Simulation summary

We ran RPBE on AlRuLa2O6 (P4/mmm) and found that its density of states within about 0.2 eV of the Fermi energy is 0.282 states/eV per atom. We ran DFT (PBEsol) on Au2Cu2InBi (I4mm) and found that its density of states within about 0.2 eV of the Fermi energy is 0.334 states/eV per atom. We ran r2SCAN meta-GGA on hexagonal perovskite NiRbCl3 (+2% [0001] uniaxial strain) and found that its lattice parameter a is 6.948 Å, its lattice parameter c is 6.002 Å, its ρ is 3.316 g/cm^3, its average nearest-neighbor distance is 2.623 Å, its shortest Ni–X distance (X in the first shell) is 2.409 Å and its maximum first-shell Ni–neighbour separation r_max is 2.409 Å. Experimentally, unstrained NiRbCl3 (P63/mmc) has a = 6.93, c = 5.89 Å (20 K, indexing of a neutron Laue pattern). We ran DFT (PBE) on WTiO5 (Pmm2) (-0.8% [010] uniaxial strain) and found that its atomic volume is 13 Å3/atom. When PdSb2 (Pa-3) is calculated with optB88-vdW (remark: without LO-TO splitting), the ω_max(Γ) is 175 1/cm. When SnGeO4 (F-43m) is calculated with SevenNet-l3i5+D3(BJ) (machine-learned potential), the atomic volume is 25 Å3/atom. When ScTaO4 (Cmc21) (at 3 GPa) is calculated with DFT (PBE), the atomic volume is 13 Å3/atom. We ran revTPSS on VO2 (Pmc21) (+3% (001) biaxial strain) (remark: not the ground state) and found that its computed Eg^dir is 0.562 eV. When Al6PAs2Sb3 (P3m1) is calculated with PBE0, the computed Eg^dir is 1.792 eV. We ran GFN1-xTB (tight binding) on Al2Ga2PAs3 (Pm) (remark: without LO-TO splitting) and found that its ω_max(Γ) is 386 1/cm. When ReMo3S5Se3 (P3m1) (+0.8% (0001) biaxial strain) is calculated with PBE+D3(BJ), the lattice strain perpendicular to the (0001) planes is -0.286 %. We ran TPSS on Cd3Mg2Se4Te (Cm) and found that its computed bandgap energy is 1.3 eV. We ran MACE-MPA-0 (machine-learned potential) on AuNaClBr (R3m) and found that its softest optical mode frequency at q = 0 (negative if unstable) is 24.70 1/cm. We ran r2SCAN meta-GGA on HfTiCN (P4/mmm) (+0.8% [001] uniaxial strain) (remark: without LO-TO splitting) and found that its ω_max(Γ) is 607 1/cm. We ran DFT-LDA on In4PAs2Sb (Pmm2) (-1.2% (001) biaxial strain) and found that its elastic strain energy is 2.020 meV/atom and its average in-plane stress (σxx + σyy)/2 (tensile > 0) is -0.962 GPa. When AgIn2Au3 (C2/m) (at 4 GPa) is calculated with DFT (PBEsol), the atomic volume is 18 Å3/atom.